Calculated properties

Task: estimate the MACE-MPA-0 (machine-learned potential) result for B1 ZrN (biaxially strained by -3% in the (001) plane).
Answer: volume 11.7 Å³ per atom
In experiments on unstrained ZrN (Fm-3m), the volume is 11.99 Å³/atom (diffraction).

Q: What does SevenNet-l3i5 (machine-learned potential) give for FePtNi2 in R-3m (ε_[0001] = +1%, uniaxial)?
A: The volume is 12.6 Å³ per atom.

Task: estimate the DFT-PBEsol result for ordered AlP0.8Sb0.2 in I-4.
Answer: volume 22.0 Å³ per atom

Task: estimate the rigid-ion Morse (force field) result for ordered Mg0.75Zn0.25O in R-3m (ε_[11-20] = -1%, uniaxial).
Answer: volume 9.4 Å³ per atom

Q: What does PET-MAD-S 1.6 (machine-learned potential) give for beta-Sn-type InSb (biaxially strained by +1.6% in the (001) plane)?
A: The volume is 28.1 Å³ per atom.
Measurements on unstrained InSb (F-43m) find a volume of 34.12 Å³/atom (diffraction).

Q: What does rev-vdW-DF2 give for Hf2ZrTiS2Se6 in Cm (+0.75% biaxial strain in the (100) plane)?
A: The volume is 23.7 Å³ per atom.

Task: estimate the DFT-PBE result for ordered Sc0.5Ga0.5N in R-3m.
Answer: volume 10.6 Å³ per atom

Q: What does DFT-PBE give for BP in R-3m?
A: The volume is 11.8 Å³ per atom.
In the lab, BP (F-43m) shows a volume of 11.68 Å³/atom (diffraction).

Task: estimate the PET-OMat-S (machine-learned potential) result for Hf3Nb3CN5 in P4mm.
Answer: volume 11.5 Å³ per atom

Task: estimate the DFT-PBE result for Sn3SiO8 in Pmmm (-1% biaxial strain in the (010) plane).
Answer: volume 11.3 Å³ per atom

Q: What does PET-MAD-S 1.6 (machine-learned potential) give for TaWCSi in R3m (biaxially strained by -1% in the (0001) plane)?
A: The volume is 13.2 Å³ per atom.

Q: What does EAM (force field) give for ZrTi5 in P-6m2 (ε_[11-20] = +1%, uniaxial)?
A: The volume is 18.8 Å³ per atom.

Task: estimate the PET-MAD-S 1.6 (machine-learned potential) result for ordered AgAl0.5In0.5Te2 in I-4 (biaxially strained by +1.6% in the (001) plane).
Answer: volume 32.6 Å³ per atom

Q: What does PET-OMat-S+D3(BJ) (machine-learned potential) give for TiSn2S3Se3 in P3m1?
A: The volume is 22.7 Å³ per atom.

Q: What does PET-OMat-S (machine-learned potential) give for FeSi-type RuSi in P2_13 (at p = 4.5 GPa)?
A: The volume is 13.0 Å³ per atom.

Q: What does DFT-r2SCAN give for NaCl-type ScP?
A: The volume is 18.9 Å³ per atom.
Experimentally, ScP (Fm-3m) has a volume of 18.74 Å³/atom (diffraction).

Q: What does DFT-PBEsol give for PtNiSi in F-43m (at p = 5 GPa)?
A: The volume is 13.9 Å³ per atom.

Task: estimate the PBE+U result for EuHoFeGe2 in C2/m.
Answer: volume 21.9 Å³ per atom

Task: estimate the MACE-MPA-0 (machine-learned potential) result for Cu3Mg in P-3m1 (at p = 2 GPa).
Answer: volume 13.6 Å³ per atom

Task: estimate the DFT-r2SCAN result for ordered Sn0.1Si0.4Ge0.5 in I-4 (ε_[100] = +2%, uniaxial).
Answer: volume 22.8 Å³ per atom

Task: estimate the PET-OMAD-S (machine-learned potential) result for AgInCr2O8 in I-4.
Answer: volume 11.3 Å³ per atom

Q: What does DFT-PBEsol give for MgSn3O4 in Cm (at p = 5 GPa)?
A: The volume is 15.1 Å³ per atom.

Q: What does SevenNet-l3i5 (machine-learned potential) give for Pd3In2PCl in R3m (at p = 5 GPa)?
A: The volume is 18.2 Å³ per atom.

Task: estimate the DFT (LDA) result for Heusler LiPd2Ge in Fm-3m.
Answer: volume 13.0 Å³ per atom

Q: What does DFT-PBE give for elpasolite Cs2LiLaCl6 in Fm-3m?
A: The volume is 31.9 Å³ per atom.

Task: estimate the DFT-r2SCAN result for LiAg7 in Fm-3m.
Answer: volume 17.0 Å³ per atom

Task: estimate the CHGNet 0.3.0 (machine-learned potential) result for Li3Ag3Sn2 in R3m (ε_[1-100] = -1%, uniaxial).
Answer: volume 18.5 Å³ per atom

Task: estimate the PET-OMAD-S (machine-learned potential) result for ZnSiN2 in R3m (biaxially strained by -1.6% in the (0001) plane).
Answer: volume 10.2 Å³ per atom

Task: estimate the DFT (LDA) result for ordered GeS0.5Se0.5 in P2_1/m (ε_[010] = +0.75%, uniaxial).
Answer: volume 20.1 Å³ per atom

Q: What does DFT-PBE give for Ba2CuS3 in P-6 (at p = 1.5 GPa)?
A: The volume is 33.9 Å³ per atom.

Task: estimate the DFT-r2SCAN result for Sc2InAl2N5 in Immm (+1.5% uniaxial strain along [100]).
Answer: volume 10.7 Å³ per atom

Q: What does MACE-MPA-0 (machine-learned potential) give for MnSnSe3 in R3 (-2% uniaxial strain along [0001])?
A: The volume is 24.5 Å³ per atom.